DFT results

* Li₄Ag₄SeS₃ (Cm): vdW-DF-C09 atomic volume 18 Å³ per atom
* RbKAgRhH6 (P3m1): DFT-PBEsol atomic volume 15 Å³ per atom
* ordered Ba₀.₅Sr₀.₅C₂ (P-1): PET-OMat-S (machine-learned potential) atomic volume 22 Å³ per atom
* titanium tantalum nickel silicide (TiTaNi₂Si₂) (Amm2): DFT-HSE06 atomic volume 13 Å³ per atom
* La3PAs2 (Immm): DFT-HSE06 atomic volume 29 Å³ per atom
* Ta-In compound Ta₃In (P4/mmm), -1.2% (100) biaxial strain: rev-vdW-DF2 atomic volume 19 Å³ per atom
* orthorhombic SiS2 (Ibam), -1.5% uniaxial strain along [010]: optB88-vdW atomic volume 24 Å³ per atom [lab value: unstrained SiS2 (Ibam): volume 24.65 Å³/atom (diffraction)]
* L12 CrPd₃: DFT-HSE06 (remark: not the ground state) atomic volume 15 Å³ per atom